formula & symmetry & system & functional & volume [Å³/atom] & measured \\
\hline
BiSbAlS₄Br & Cm, no. 8 & under biaxial strain of -0.8% in the (001) plane & r2SCAN+D3(BJ) & 23.3 & - \\
TeBr₃ & Cm, no. 8 & at p = 1.5 GPa & optB88-vdW & 32.0 & - \\
GaAsO4 & I41/amd & - & SevenNet-0 (machine-learned potential) & 10.9 & GaAsO4 (P3121): volume = 13.63 Å³/atom (293 K, diffraction) \\
In₂STeSe & Cc, no. 9 & - & GGA-PBEsol & 29.9 & - \\
Ag₂HgGeS₂Te₂ & C2, no. 5 & - & optPBE-vdW & 28.3 & - \\
elemental silicon & Ia3̄, no. 206 & at p = 1.5 GPa & r²SCAN & 18.0 & Si (Ia-3) at ambient pressure: volume = 18.26 Å³/atom (diffraction) \\
intermetallic PdCu₃ & I4/mmm, no. 139 & - & r2SCAN+SOC & 12.4 & PdCu3 (P4/mmm): volume = 12.50 Å³/atom (diffraction) \\
Mg4TaNbN6 & Cm & at 5 GPa & SevenNet-l3i5 (machine-learned potential) & 12.1 & - \\
In4NSb3 & Pmm2 & - & HSEsol & 28.0 & - \\
FeSi-type RuSi & P213 & - & HSE & 12.8 & - \\
SmBi₂O₄Cl & P4/mmm, no. 123 & - & GGA-PBEsol & 16.7 & volume = 16.90 Å³/atom (diffraction) \\
intermetallic Na₂AgSn & F4̄3m, no. 216 & - & PET-OMAD-S (machine-learned potential) & 21.5 & - \\